First-principles data

rhombohedral Sn2NiBa [R-3m] / PBEsol / lowest optical phonon frequency at Γ (imaginary shown as negative) 86.38 cm⁻¹ / basal-plane ρ_e-ph at 300 K 16.55 μΩ cm / ρ_ph(300 K) along c 38.11 μΩ cm / total EPC strength λ 0.284 / mean free path of electrons at 300 K 9.840 nm
trigonal ZnBa2H6 [P-3m1], under biaxial strain of -1.2% in the (0001) plane / r²SCAN / out-of-plane strain ε_⊥ for the (0001) orientation 0.599 %
orthorhombic Al3GaPAs3 [Amm2], under biaxial strain of +1.5% in the (001) plane / PBEsol / lowest optical phonon frequency at Γ (imaginary shown as negative) 69.16 cm⁻¹ / average lattice thermal conductivity at 300 K 34.70 W/(m K) / directionally averaged lattice thermal conductivity at 300 K without isotope scattering 35.16 W/(m K)
trigonal AgMgCl3 [P-31m], under biaxial strain of -1.2% in the (11-20) plane / PBEsol / lowest optical phonon frequency at Γ (imaginary shown as negative) 30.90 cm⁻¹ / mean clamped-ion dielectric constant 3.610 / orientationally averaged refractive index in the long-wavelength limit 1.900
rhombohedral La2SbTe [R3m] / PBEsol / lowest optical phonon frequency at Γ (imaginary shown as negative) 93.11 cm⁻¹ / basal-plane ρ_e-ph at 300 K 52.23 μΩ cm / ρ_ph(300 K) along c 93.13 μΩ cm / total EPC strength λ 0.346 / mean free path of electrons at 300 K 4.329 nm
MgScCu4 [F-43m] / LDA / formation energy -0.25 eV per atom
Hf3TiIr4 [Imm2] / HSE06 / lowest optical phonon frequency at Γ (imaginary shown as negative) 42.67 cm⁻¹
Ni2In-type barium fluoride / BLYP / relative energy (fluorite-type polymorph taken as zero) 155.3 meV atom⁻¹
trigonal TlSiO3 [P-31m] / MS-PBEl / calculated electronic band gap 0.00 eV
InI [Cmme] / rVV10 / DOS within ~0.2 eV of E_F 0.730 states/eV per atom / average band velocity magnitude at E_F 3.463 10⁵ m/s
orthorhombic Hg2MgS3 [Imm2] / PET-OMat-S (machine-learned potential) / V/N 25.6 A^3/atom
tetragonal Ga2CuLiSe4 [I-42m], in the LiCuAl2Se4 lattice / PET-OMat-S (machine-learned potential) (remark: without LO-TO splitting) / highest Γ-point phonon frequency 377 cm⁻¹
tetragonal Ag2MgGeSe4 [I-42m] / LAK (remark: doubtful: it includes the strain energy of another functional's geometry) / formation energy -0.55 eV per atom
orthorhombic AgCNS [Pnnm] / evGW0@r2SCAN / calculated electronic band gap 4.00 eV [experimental value: AgCNS (C2/c): band gap 3.4 eV (powder, nanostructure, diffuse reflectance)]
tetragonal GaNiTi2 [P4/mmm], in the Sc2NiGa lattice / WC / net magnetic moment μ 0.25 μ_B/atom
cubic RuHfTe [F-43m] / evGW0@r2SCAN / calculated electronic band gap 0.48 eV